Q: What does SevenNet-l3i5 (machine-learned potential) give for Nb₂CB (R3̄m, no. 166)?
A: The bulk modulus is 289 GPa.

Q: What does PET-OMat-S (machine-learned potential) give for PrLaAl₂Si₂ (Imm2, no. 44)?
A: The bulk modulus is 80 GPa.

Task: estimate the LAK result for rocksalt ZrN (Fm3̄m, no. 225).
Answer: bulk modulus 249 GPa
Experiment gives it a bulk modulus of 248 GPa.

Task: estimate the PET-OMat-S (machine-learned potential) result for C11b FeAl₂.
Answer: bulk modulus 140 GPa

Q: What does r²SCAN give for GeSn₅N₈ (I4̄, no. 82)?
A: The bulk modulus is 104 GPa.

Q: What does PBEsol+D3(BJ) give for MgZnSe₂ (P6₃mc, no. 186)?
A: The bulk modulus is 57 GPa.

Task: estimate the PBE result for SnSi₃ (Fmm2, no. 42) (at the lattice parameters of GeSi₃).
Answer: bulk modulus 103 GPa

Q: What does rigid-ion Morse (force field) give for Sr₂ZrTiO₆ (Amm2, no. 38) (remark: doubtful)?
A: The bulk modulus is 175 GPa.

Task: estimate the PBE+D3(BJ) result for ZnO (F-43m).
Answer: bulk modulus 136 GPa
Experimentally, ZnO (zincite, P63mc) has a bulk modulus of 138.9 GPa (polycrystal, 298 K, isothermal, 99% dense, ultrasonic interferometry).

Task: estimate the GFN1-xTB (tight binding) result for TaW₃S₈ (Pmm2, no. 25).
Answer: bulk modulus 63 GPa

Task: estimate the PET-OMAD-S (machine-learned potential) result for Ga2TeS (P4/mmm).
Answer: bulk modulus 63 GPa

Task: estimate the PBEsol result for H₂CdGeO₄ (Pm, no. 6).
Answer: bulk modulus 138 GPa